{"formula": "tetragonal GaGeMn", "sg": "P4/nmm", "case": "+0.75% shear strain between [110] and [001]", "xc": "PET-OMat-S (machine-learned potential)", "E_strain [meV/atom]": 0.165, "tangential stress [GPa]": 0.460}
{"formula": "cubic WSe3 (tungsten triselenide)", "sg": "Pm-3m", "case": "+2.4% biaxial strain in the (001) plane, other dimensions held", "xc": "SOGGA11", "mean biaxial stress (tension positive) [GPa]": 4.016}
{"formula": "monoclinic ScVO4 (scandium orthovanadate)", "sg": "P2/c", "expt.": "ScVO4 (I41/amd): optical gap = 3.49 eV (77 K, lowest band of the luminescence excitation spectrum)", "xc": "hybrid DFT (HSE06)", "theoretical minimum direct band gap [eV]": 3.552}
{"formula": "1T-titanium(IV) selenide", "sg": "P-3m1", "xc": "HSE06+D3(BJ)", "enthalpy of formation [eV/atom]": -1.3}
{"formula": "tetragonal caesium superoxide", "xc": "rev-vdW-DF2", "electronic density of states near the Fermi level (within about 0.2 eV) [states/eV per atom]": 2.262, "average electron speed at the Fermi level [10⁵ m/s]": 0.964}
{"formula": "rhombohedral Bi2CaLi4", "sg": "R-3m", "xc": "optB88-vdW", "average volume per atom [Å3/atom]": 23}
{"formula": "Mg2Sc2Cu", "sg": "I4/mmm", "xc": "DFT-PBEsol", "bulk modulus B [GPa]": 57}
{"formula": "tetragonal Au3Co", "sg": "P4/mmm", "xc": "hybrid DFT (HSE06)", "remark": "not the ground state; without LO-TO splitting", "top zone-centre optical mode [cm⁻¹]": 201}